Computed values

Compound; Symmetry; Case; Theory; Remark; V/N [Å³/atom]; observed
Ni2PtSi4; R-3m, No. 166; -; PBEsol; -; 13.5; -
CsCaBN2; I-4m2; -; LDA; -; 23.4; -
V2CSn MAX phase; P63/mmc; -; SevenNet-l3i5 (machine-learned potential); -; 13.7; -
H6IrNaSr; P3m1, No. 156; -; PBEsol; -; 11.1; -
Ir2RhV; P4/mmm, No. 123; +1% (110) biaxial strain; PBEsol; -; 13.7; -
C4HfTaW2; Cmmm, No. 65; -; r2SCAN; -; 11.0; -
strontia; P4_2/mnm, No. 136; -; r2SCAN; -; 22.6; SrO (Fm-3m): volume = 17.01 Å³/atom (diffraction)
MgSc2GeO6; R3; -; LDA; -; 10.3; -
AsS2Sc; P1, No. 1; -; PBEsol; -; 22.8; -
HfNi2Si2; I4/mmm, No. 139; -; HSEsol; -; 13.0; -
TaNbW8Mo2; Cm; -; PBEsol; doubtful: it relaxed to a cell whose proportions differ from the given one's by over 8%; 15.9; -
P2Sn2Te5; P-3m1, No. 164; -; r2SCAN+rVV10+SOC; -; 28.3; -
scandium sesquitelluride; C2/c, No. 15; -; LDA; -; 27.6; Sc2Te3 (Fddd): volume = 29.41 Å³/atom (298 K, diffraction)
HgS2Sn; P3m1, No. 156; uniaxially strained by +1.5% along [11-20]; PBEsol; doubtful: it relaxed to a cell whose proportions differ from the given one's by over 8%; 26.6; -
Mg5Pd; P4/mmm; -; optB88-vdW; doubtful: it relaxed to a cell whose proportions differ from the given one's by over 8%; 20.0; -
carbon dioxide; C2, No. 5; -2% (001) biaxial strain; SevenNet-l3i5 (machine-learned potential); -; 9.3; unstrained CO2 (Pa-3): volume = 14.82 Å³/atom (150 K, diffraction)
CsCuCl2; P4/nmm; -; LDA; -; 24.7; -
cadmoselite (cadmium(II) selenide); -; uniaxially strained by -2.25% along [11-20]; bond-order (force field); -; 27.4; unstrained CdSe (P63mc): volume = 28.05 Å³/atom (diffraction)
Al2Ir6Zn3Zr; Immm, No. 71; -0.75% (100) biaxial strain; r2SCAN; -; 14.0; -
CdHg2SSeTe; P2_1, No. 4; -; GAM; -; 32.9; -
Al2N4ScY; C2/m, No. 12; +2.4% (010) biaxial strain; PBEsol; -; 10.9; -
disilicon dinitride oxide; Cmc2_1, No. 36; -; mBEEF; -; 11.8; volume = 11.82 Å³/atom (diffraction)
AuLaSnZn2; I4mm, No. 107; -; HSE06; -; 22.3; -
La3TlZn2; P-3m1; -; PET-OMat-S (machine-learned potential); -; 28.5; -